Simulation summary

DFT-PBE predicts that BaBiLi [#194] has a density of 5.79 g/cm³, an energy above competing phases of -87 meV/atom and a cohesive energy of 2.87 eV/atom.
DFT-HSE06 predicts that ClFO2 [#8] has a calculated least direct gap of 4.46 eV.
DFT-PBE gives SnTa3 [#223] a volume of 18.8 Å³/atom. Experiment gives it a volume of 18.36 Å³/atom (diffraction).
DFT-PBEsol gives PbFCl-type ClEuO an energy to lift an f electron into the empty bands, in the Hubbard-I limit of 8.5 eV.
DFT-r2SCAN gives LiNbO3-type O3TiZn [#161] a density of 5.22 g/cm³, an energy above competing phases of 35 meV/atom and a cohesive energy of 5.56 eV/atom. In experiments on O3TiZn (R-3), the density is 5.12 g/cm³ (298 K).
DFT-PBE gives BGd2NaS5 [#140] a largest atomic moment of 6.89 μB, a magnetisation of 0.00 T and a lead of parallel spins over the best other order of -3 meV per magnetic atom.
DFT-r2SCAN gives U4O4Te3 [I4/mmm] a magnetic moment of 0.01 μB/atom.
DFT-r2SCAN gives CF2Na4O3 [#5] a volume of 12.4 Å³/atom.
DFT-r2SCAN predicts that Al2EuS4 [#66] (remark: the magnetic order is undecided) has a magnetic moment of 1.00 μB/atom.
r²SCAN+U predicts that CoO6Te2Zn [#4] has a magnetic moment of 0.00 μB/atom.
DFT-r2SCAN predicts that AuIrLa2 [#26] has an energy to give off solid La of 1.06 eV per La atom.
DFT-r2SCAN predicts that F6Li2Mn [#180] (remark: the magnetic order is undecided) has a magnetic moment of 0.33 μB/atom.